Calculated properties

Task: estimate the rSCAN result for ordered CdS0.5Se0.25Te0.25 [I-42m].
Answer: calculated direct gap Eg,dir 1.059 eV

Q: What does HSE06 give for BNbO4 [F-43m] (biaxially strained by -1% in the (001) plane)?
A: The calculated direct gap Eg,dir is 6.309 eV.

Q: What does LDA give for strontium hexafluorogermanate [Fm-3m]?
A: The calculated direct gap Eg,dir is 6.148 eV.

Q: What does SCAN0 give for In3GaAl2Sb6 [P3m1]?
A: The calculated direct gap Eg,dir is 1.058 eV.

Task: estimate the BEEF-vdW result for CsTlZrF6 [P312].
Answer: calculated direct gap Eg,dir 5.174 eV

Q: What does HSE06 give for K2PbSTe [P21/m] (strained +1.2% in shear between [100] and [010])?
A: The calculated direct gap Eg,dir is 1.911 eV.

Q: What does r²SCAN give for NbOCl2Br [C2/m] (pressure: 4 GPa)?
A: The calculated direct gap Eg,dir is 2.424 eV.

Task: estimate the GW (G₀W₀@r2SCAN) result for Ba3Hf2O7 [I4/mmm] (biaxially strained by +0.75% in the (100) plane).
Answer: calculated direct gap Eg,dir 5.152 eV

Task: estimate the DSH result for Cs2AgGaCl6 [Fm-3m].
Answer: calculated direct gap Eg,dir 3.873 eV

Task: estimate the HSE06 result for Zr2CN4 [P-3m1].
Answer: calculated direct gap Eg,dir 3.340 eV and harmonic mean of the directional hole effective masses 2.156 m₀

Q: What does DD-RSH-CAM give for ordered Mg0.5Cd0.25Zn0.25Te [Cm] (uniaxially strained by -0.75% along [010])?
A: The calculated direct gap Eg,dir is 2.728 eV.

Task: estimate the HSE06 result for Cd4Hg2STe5 [P3m1].
Answer: calculated direct gap Eg,dir 0.388 eV

Q: What does PBEsol give for Mg6SnS8 [Fm-3m]?
A: The calculated direct gap Eg,dir is 1.351 eV.

Q: What does MS-PBEl give for silver aluminate [P63/mmc] (uniaxially strained by +3% along [0001], zero transverse strain)?
A: The calculated direct gap Eg,dir is 2.277 eV.

Task: estimate the GW (G₀W₀@r2SCAN) result for bromine pentafluoride [Cmc21].
Answer: calculated direct gap Eg,dir 7.657 eV

Task: estimate the N12-SX result for ordered Mg0.5Cd0.5Se0.25Te0.75 [Amm2].
Answer: calculated direct gap Eg,dir 2.117 eV

Q: What does r²SCAN give for Hg2CuSbS4 [I-42m]?
A: The calculated direct gap Eg,dir is 0.914 eV.

Task: estimate the evGW0@PBEsol result for Hf2TiGeO8 [C222].
Answer: calculated direct gap Eg,dir 5.741 eV

Task: estimate the HSE06 result for stannite Cu2CdSnTe4 (uniaxially strained by +1.6% along [001], zero transverse strain).
Answer: calculated direct gap Eg,dir 0.688 eV, strain energy 1.512 meV per atom and uniaxial stress (+ tensile, − compressive) 0.985 GPa

Q: What does rev-vdW-DF2 give for HgGaBr [P3m1]?
A: The calculated direct gap Eg,dir is 1.670 eV.

Task: estimate the HSE06 result for chalcopyrite zinc silicon arsenide [I-42d].
Answer: calculated direct gap Eg,dir 1.797 eV
In experiments on ZnSiAs2 (I-42d), the smallest direct gap is 2.12 eV (chalcopyrite, 300 K, A transition, pseudodirect material).

Q: What does HSEsol give for MgAgAs-type ScAuSn (pressure: 2 GPa)?
A: The calculated direct gap Eg,dir is 1.774 eV.

Task: estimate the r²SCAN result for Al4GeO8 [C2/m].
Answer: calculated direct gap Eg,dir 4.860 eV

Q: What does PBEsol give for LiO [P42/mnm] (-3% biaxial strain in the (001) plane, other dimensions held)?
A: The calculated direct gap Eg,dir is 3.514 eV.
Measurements on unstrained LiO (P63/mmc) find an optical gap of 3.0 eV (powder, 295 K, UV/Vis diffuse reflectance).